Computed values

ordered Hg₀.₂Zn₀.₈Te (R3m), +3% [11̄00] uniaxial strain / r²SCAN+D4 / volume 30 Å³ per atom
TaMnIrAl (F4̄3m), +1.5% [111] uniaxial strain / LDA (remark: without LO-TO splitting) / top zone-centre optical mode 321 1/cm
chalcopyrite ZnSnAs₂, -2.4% [001] uniaxial strain / vdW-DF2 / E(ε) − E(0) 2.381 meV per atom / σ (uniaxial, tension positive) -1.069 GPa
YLuPAsO₈ (I4̄m2) / TASK / me* 0.70 m_e
ZnGa2SnN4 (I-4) / mBJ / me* 0.19 m_e
GeBi₂Te₄ (R3m) / LDA (remark: doubtful: the gap is so narrow that the bands may be inverted) / hole effective mass (harmonic mean over directions) 0.213 m_e
Rb₅LiSOTe (P4mm) / evGW0@r²SCAN / calculated min. direct gap 2.982 eV
Sr6Se3TeS2 (C2/m) / HLE16 / hole effective mass (harmonic mean over directions) 0.689 m_e
Sr₂GeO₄ (Fddd) / r2SCAN / calculated min. direct gap 4.287 eV
Cs₂K₂BeAs₂ (R3̄m) / LDA+SOC / me* 0.26 m_e
hexagonal LiO, -0.8% equibiaxial strain in (101̄0) / PET-MAD-S 1.6 (machine-learned potential) / volume 8 Å³ per atom; vs expt.: unstrained LiO (P63/mmc): volume = 8.37 Å³/atom (diffraction)
NaPbCl₃ (Pm) / r2SCAN / ε(0) 13
Hf₃TiIn (Imm2), +3% [100] uniaxial strain / MACE-MPA-0 (machine-learned potential) / volume 21 Å³ per atom
VSTe (P3m1) / rVV10 / C13 14.33 GPa / C33 42.14 GPa / C44 6.55 GPa / maximum local spin moment 1.142 Bohr magnetons / isotropic Poisson ratio (VRH) 0.333
RbLiZnF6 (P312), +1.5% uniaxial strain along [0001] / LDA / volume 14 Å³ per atom
inverse perovskite Ti₃InN, +2% equibiaxial strain in (001) / rVV10 / E(ε) − E(0) 2.049 meV per atom / average in-plane stress (tensile positive) 2.174 GPa
ordered W₀.₅Mo₀.₅Pt (P4/mmm) / PBEsol / ρ_calc 18.52 g cm⁻³ / mean nearest-neighbour distance 2.708 Å / lattice parameter a 2.708 Å / cell length c 8.190 Å / ⟨dNN⟩ (Pt site, 12-fold coordination) 2.772 Å
Sc₃AlO₆ (R3̄) / r2SCAN / calculated min. direct gap 5.041 eV
Li₂CdSnSeSTe₂ (Cm) / PBEsol / min. optical phonon freq. at Γ (imag. as negative) 40.39 1/cm
RbF₂ (I4/mmm), +2% [100] uniaxial strain / AM05 (remark: without LO-TO splitting) / top zone-centre optical mode 420 1/cm
SrAgO2 (P4/mmm) / BEEF-vdW / DOS within ~0.2 eV of EF 0.173 states/eV per atom / ⟨vF⟩ 7.600 10⁵ m/s / shear modulus (VRH average) 43.59 GPa / polycrystalline Young's modulus (Hill) 111.9 GPa / C11 222.2 GPa / C12 93.86 GPa
Ba₂AlTaO₆ (Fm3̄m) / r2SCAN (remark: doubtful) / hole effective mass (harmonic mean over directions) 1.215 m_e
ordered Ge₀.₁₂₅Si₀.₈₇₅ (Cm), -1.6% equibiaxial strain in (001) / HSE06 / lattice parameter a 12.61 Å / lattice parameter b 3.805 Å / cell length c 6.748 Å / ρ_calc 2.799 g cm⁻³ / mean nearest-neighbour distance 2.337 Å / minimum distance from Si to its nearest neighbors 2.328 Å
Li₂ScGaTe₄ (I4̄) / LDA / calculated min. direct gap 1.616 eV
La₂InS₄Cl (C2/m) / r²SCAN+D3(BJ)-ATM (remark: doubtful: it includes the strain energy of another functional's geometry) / E_form -2.1 eV/atom
Ti₂Au₂In₃Ga (Fmmm) / HSE06 / DOS within ~0.4 eV of EF 0.437 states/eV per atom / shear modulus (VRH average) 44.17 GPa / polycrystalline Young's modulus (Hill) 117.2 GPa / maximum zone-centre phonon frequency ω_max of the modelled cell 253.2 1/cm / formation energy referenced to the P4/mmm phases of TiAuIn₂ and TiAuGa₂ 25.36 meV per atom / isotropic Poisson ratio (VRH) 0.326
CoBiS (Pmn21), +2.25% biaxial strain in the (010) plane, other dimensions held / HSE06 / min. optical phonon freq. at Γ (imag. as negative) 86.13 1/cm
LuLiO₂ (P6₃/mmc) / mBEEF / volume 14 Å³ per atom
RbBaSrO6Br (R3m) / r2SCAN / E_form -1.4 eV/atom
white tin (Sn) / LDA / DOS within ~0.4 eV of EF 0.499 states/eV per atom
Pt₃Ge₂ (P3̄m1), in the Rh₃Ge₂ lattice / optB88-vdW / DOS within ~0.2 eV of EF 0.666 states/eV per atom
VSe (P6₃/mmc) / MN12-SX (remark: not the ground state) / maximum local spin moment 2.642 Bohr magnetons